According to DFT (r2SCAN), RaN₂ (space group C2/c) has a distance from radium to the closest atom in its first coordination shell of 2.739 Å and a longest Ra bond length in the first coordination shell of 3.124 Å.
According to SCAN+rVV10, VNb₂Pt₂S₁₀ (space group P3̄m1) (remark: doubtful: it includes the strain energy of another functional's geometry) has a formation energy per atom of -0.91 eV per atom.
At the DFT (LDA) level, CsCrO2 (space group Fd-3m) shows an average volume per atom of 18.4 A^3/atom.
According to DFT (r2SCAN), CrCo₄Ga₃ (space group P4/mmm) has an average volume per atom of 11.6 A^3/atom.
At the hybrid DFT (HSE06) level, CaFe2Si2 (space group I4/mmm) (-3% uniaxial strain along [001], other dimensions held) shows a near-Fermi-level density of states (DOS, window half-width ≈ 0.2 eV) of 0.351 states/eV per atom, a spin polarisation of the electronic states near the Fermi level of -29.85 % and a highest spin magnetic moment among all atomic sites of 1.440 Bohr magnetons.
According to DFT (r2SCAN), hafnium metal (space group R3̄m) has an average volume per atom of 22.3 A^3/atom. Experiment gives Hf (P63/mmc) a volume of 22.35 Å³/atom (diffraction).
At the RPA@r2SCAN level, stannous sulfide (space group P6₃mc) (remark: doubtful: it includes the strain energy of another functional's geometry) shows an energy difference ΔE with respect to the Imm2 phase of 184.4 meV per atom.
According to PET-OMat-S (machine-learned potential), BiFe₂F₉ (space group P321) (remark: not the ground state; doubtful: it relaxed to a cell whose proportions differ from the given one's by over 8%) has a bulk modulus B0 of 14 GPa.
At the MACE-MPA-0 (machine-learned potential) level, Bi2Sn3P6 (space group R3m) (remark: without LO-TO splitting) shows an ω_max(Γ) of 245 cm^-1.
According to r2SCAN+rVV10, ReTe2Cl12 (space group P-1) (+2.4% uniaxial strain along [001], other dimensions held) has a highest spin magnetic moment among all atomic sites of 2.398 Bohr magnetons, a strain energy of 0.811 meV per atom and a σ (uniaxial, tension positive) of 0.597 GPa.
According to hybrid DFT (HSE06), Ba3SrTaNbO9 (space group P3m1) (+3% biaxial strain in the (0001) plane) has an average volume per atom of 16.0 A^3/atom.
At the DFT (r2SCAN) level, V₅Ir (space group Cmmm) (+3% equibiaxial strain in (100)) shows a near-Fermi-level density of states (DOS, window half-width ≈ 0.2 eV) of 0.823 states/eV per atom and an avg. in-plane stress (+ = tension) of 7.462 GPa.
According to DFT-PBEsol, ordered SrZr₀.₅Ti₀.₅O₃ (space group P4/mmm) has a formation energy per atom of -3.29 eV per atom.
According to DFT-PBEsol, In₄GaB₂As₇ (space group Imm2) has a calculated electronic band gap of 0.00 eV.
According to OFR2, CoPt₆In (space group P4/mmm) (remark: not the ground state) has a formation energy per atom of -0.22 eV per atom.
According to DFT (r2SCAN), Au₄CoSn₂S₇ (space group C2) (remark: not the ground state) has a formation energy per atom of -0.27 eV per atom.
At the DFT-PBEsol level, YCo (space group Cmcm) (fixed YAl cell) shows a calculated electronic band gap of 0.00 eV.
According to rev-vdW-DF2, Bi₂Ge₃O₉ (space group P6₃/m) has a direction-averaged hole mass mh (harmonic mean) of 1.540 m₀.
At the DFT-PBEsol level, LaBiS (space group P4/nmm) shows an average volume per atom of 27.0 A^3/atom.
According to MS2, paraelectric barium aluminum oxide has an average volume per atom of 14.8 A^3/atom. As measured, it has a volume of 14.88 Å³/atom (diffraction).
At the WC level, MgScZr (space group I4mm) shows a near-Fermi-level density of states (DOS, window half-width ≈ 0.2 eV) of 0.790 states/eV per atom and an average vF of 2.824 10⁵ m/s.
At the HLE17 level, Sc2SiO5 (space group Pnma) (remark: doubtful) shows a direction-averaged hole mass mh (harmonic mean) of 5.149 m₀.
At the r2SCAN+rVV10 level, In₄PbGe₃Te₄ (space group Pm) (+1.5% equibiaxial strain in (001)) shows a strain energy of 3.277 meV per atom and an avg. in-plane stress (+ = tension) of 1.069 GPa.
At the hybrid DFT (HSE06) level, Nb₃Mo₃Ni₂ (space group P4mm) shows a formation energy per atom of 0.11 eV per atom.